Calculated properties

Fe$_2$Ni$_5$Ga in Cmmm, orthorhombic | r2SCAN meta-GGA | volumetric mass density: 8.75 g/cm3 | decomposition energy (negative if stable): 43 meV/atom | cohesive energy (E$_{coh}$): 4.58 eV per atom | DOS(E$_F$): 0.68 per eV per atom
Zn2V4O9 in P-1 | r²SCAN+U | G-modulus: 80 GPa | Young's modulus (Y): 213 GPa
HgZnSn$_2$As$_4$ in I$\bar{4}$, tetragonal | r²SCAN+rVV10 | volumetric mass density: 6.30 g/cm3 | decomposition energy (negative if stable): 14 meV/atom | cohesive energy (E$_{coh}$): 2.84 eV per atom
Sb$_4$S$_3$ in R$\bar{3}$m, rhombohedral, (11$\bar{2}$3) facet | r²SCAN+D4 | vacuum work function: 4.21 eV
L12 Pt$_3$Al | r2SCAN meta-GGA | ΔE$_f$: -0.72 eV per atom [experimental value: Pt3Al (P4/mbm): formation enthalpy -280 kJ/mol (quoted from the de Boer 1988 and Pretorius 1991 compilations)]
Sn$_2$Te$_3$ in R$\bar{3}$m, rhombohedral | vdW-DF3-opt2 | atomic volume: 31.4 Å³ per atom
Ti$_3$GeC$_2$ MAX phase, (20$\bar{2}$1) facet | r²SCAN+rVV10 | surface energy: 2.43 J/m2
RbGaTe2 in I4/mcm | DD-r²SCANH with spin-orbit coupling | calculated band gap: 1.63 eV
CuHgTe2 in I-42d, (103) surface | r2SCAN meta-GGA (remark: on (103), next to Te) | dissociative adsorption barrier of gas-phase H$_2$ (r2SCAN): 1.036 eV | r2SCAN transition-state energy for H$_2$ dissociation: 1.04 eV
Sr$_4$Zn$_3$Ga in Pmm2, orthorhombic, (001) facet | r2SCAN meta-GGA | r2SCAN E$_{ads}$(NH$_3$, molecular): -0.65 eV
Y$_2$MnSe$_4$ in Fd$\bar{3}$m, cubic | r²SCAN+U | compression modulus: 57 GPa
AlMoO3 in P21/m, (001) surface | r2SCAN meta-GGA | surface energy: 0.48 J/m2
Sc$_2$V$_3$O$_8$ in C2/m, monoclinic | r2SCAN meta-GGA | atomic volume: 11.4 Å³ per atom
BaPd$_2$Zn$_2$ in Fddd, orthorhombic | r²SCAN+rVV10 | ΔE$_f$: -0.52 eV per atom
SrAgSn$_3$ in I4mm, tetragonal | r²SCAN+rVV10 | atomic volume: 27.6 Å³ per atom
In$_{31}$NbS$_{32}$ in Cm, monoclinic | r2SCAN meta-GGA | calculated band gap: 0.66 eV
LaTe2 in C2/m | r2SCAN meta-GGA | crystal elongation from the Wulff construction: 1.14 | flatness of the equilibrium crystal habit: 1.12 | average surface energy γ$_{avg}$ of the Wulff particle: 0.354 J/m2 | E$_f$ of a 5 nm nanoparticle: -1.425 eV per atom | sphericity (Wulff construction): 0.86
Zr$_4$CN$_3$ in R$\bar{3}$m, rhombohedral, dilute P solute | r2SCAN meta-GGA | solution enthalpy ΔH$_{sol}$ of phosphorus: -0.60 eV | solution energy of P referenced to its chemical potential at saturation: 2.10 eV | change in crystal volume on incorporating a single phosphorus impurity: 10.1 Å^3
Zr$_5$N$_6$ in C2/m, monoclinic, (11$\bar{1}$) facet | DFT-LDA | surface energy: 2.05 J/m2
pyrochlore Tl$_2$Pt$_2$O$_7$ | r2SCAN meta-GGA | volumetric mass density: 11.44 g/cm3 | decomposition energy (negative if stable): -155 meV/atom | cohesive energy (E$_{coh}$): 4.07 eV per atom
V$_{32}$N$_3$ in P2/m, monoclinic, (20$\bar{1}$) facet | r2SCAN meta-GGA | surface energy: 2.85 J/m2
FeCo$_3$ in Pm$\bar{3}$m, cubic | r2SCAN meta-GGA | site magnetic moment (max.): 2.92 μB | magnetization: 2.15 T | Fermi-level spin polarization magnitude: 54 % | ferromagnetic stabilization energy relative to the lowest competing magnetic order: 191 meV per magnetic atom
V$_5$AlC$_2$ in Immm, orthorhombic | r2SCAN meta-GGA | volumetric mass density: 5.55 g/cm3 | decomposition energy (negative if stable): 90 meV/atom | cohesive energy (E$_{coh}$): 5.71 eV per atom | DOS(E$_F$): 0.47 per eV per atom
LuPtP in P$\bar{6}$m2, hexagonal, (0001) facet | r2SCAN meta-GGA | vacuum work function: 2.50 eV